| formula | space group | theory | result | measured |
|---|---|---|---|---|
| HgIn2S4 | Fd-3m | HSE06 | theoretical minimum direct band gap 1.70 eV; theoretical electronic band gap E_g with SOC included 1.42 eV | smallest direct gap 1.75 eV (optical reflection), band gap 1.64 eV (300 K, optical transmission) |
| rhombohedral Cu₂Na₂S₂Br | R3̄m | r²SCAN+rVV10 | energy width ΔE of the transparent range above the lowest plasmon resonance 0.43 eV; spectral bandwidth of optical hyperbolicity 0.52 eV; chroma 6; lightness index L* 37; redness (a*) 5; b* component in CIE L*a*b* color space -4 | - |